Compound; Symmetry; Case; Theory; Remark; EA [eV]; observed
(11-20)-oriented InBP2 surface; R3m; d_slab = 5.5 Å; PBE; -; 4.12; -
(11-20)-oriented N-phase sodium niobate surface; -; d_slab = 8.1 Å; LDA; -; 4.64; -
(100)-oriented Ga3AsSb2 surface; I-4m2; d_slab = 4.2 Å; r²SCAN; -; 4.01; -
(010)-oriented BaAg2TiS4 surface; I222; d_slab = 10.5 Å; r²SCAN; -; 4.60; -
TiBrCl; P4/nmm; (100) surface, 9.2 Å film; PBEsol; doubtful: the cells may differ in a second way, such as a distortion that only some of them made, so their differences needn't come from the stated change; 3.58; -
Al7GaTe2Se2S4; -; 2D sheet; PBEsol; -; 3.99; -
CdI2-type platinum diselenide; -; 2D sheet, number of layers: 1; PBE; -; 4.30; -
(10-10)-oriented wurtzite aluminum arsenide surface; -; d_slab = 7.0 Å; PBE+D3(BJ)+SOC; -; 3.76; AlAs (F-43m): electron affinity 3.5 eV (300 K)
(110)-oriented B1 lithium chloride surface; -; d_slab = 3.6 Å; PBE+D3(BJ); -; 1.81; -
(100)-oriented B3N2As surface; Imm2; d_slab = 4.3 Å; PBE; -; 5.54; -
SnHfO3; R-3; 2D sheet, 2 monolayers; r2SCAN+rVV10; -; 2.46; -
Na3YCl6 (sodium yttrium chloride); R-3; (11-20) surface plane, d_slab = 3.5 Å; HSE06@PBE; -; 1.97; -
(010)-oriented monoclinic hafnium oxide surface; -; d_slab = 10.4 Å; PBE; -; 1.97; HfO2 (phase not stated): electron affinity 2.5 eV
orthorhombic GeS; Pnma; sheet, 3 layers; r2SCAN+rVV10; -; 3.58; GeS (Pnma): electron affinity 4.11 eV (photoemission ionisation energy minus band gap)
(11-20)-oriented B2NP surface; P3m1; d_slab = 8.7 Å; optB88-vdW; -; 3.97; -
Zn2SiO4; I-42d; (110) surface, 9.9 Å film; PBEsol; -; 5.51; -